At the HSE06 level, CsTe4 [P21/c] shows a theoretical band gap of 0.9 eV.

According to r2SCAN+rVV10, Mo2Te3Se [P3m1] has a theoretical band gap of 0.7 eV.

At the HSE06 level, RbAl(SO4)2 [P-3] shows a theoretical band gap of 8.0 eV.

At the r2SCAN+rVV10 level, Ca3PN [Pm-3m] shows a theoretical band gap of 1.1 eV.

At the HSE06 level, CoC4H2O4·3H2O [P-1] shows a theoretical band gap of 3.5 eV.

At the HSE06 level, alpha-Sn2P2O7 [P21/c] shows a theoretical band gap of 4.5 eV.

According to r2SCAN, Zr5Ir3 [P63/mcm] has a theoretical band gap of 0.0 eV.

In experiments on InBO3 (R-3c), the band gap is 5.3 eV (calcite type, powder). At the DD-r2SCANH with spin-orbit coupling level, calcite-type InBO3 shows a theoretical band gap of 6.3 eV.

According to HSE06, Pd2AuIn2 [Cmc21] has a theoretical band gap of 0.0 eV.

At the r2SCAN level, Ag2PdO2 [Immm] shows a theoretical band gap of 0.2 eV.

According to HSE06, orthorhombic perovskite CdHfO3 has a theoretical band gap of 4.1 eV.

At the HSE06 level, SiSe [Cmc21] shows a theoretical band gap of 1.3 eV.

At the r2SCAN level, Li4MgGe [P6/mmm] shows a theoretical band gap of 0.0 eV.

According to r2SCAN, Sc3Ni2Zn3 [P-62m] has a theoretical band gap of 0.0 eV.

Experiment gives FeGe2 (I4/mcm) a band gap of 0 eV (metallic, no gap). According to r2SCAN, FeGe2 [I4/mcm] has a theoretical band gap of 0.0 eV.

At the r2SCAN+U level, perovskite LaYO3 shows a theoretical band gap of 5.0 eV.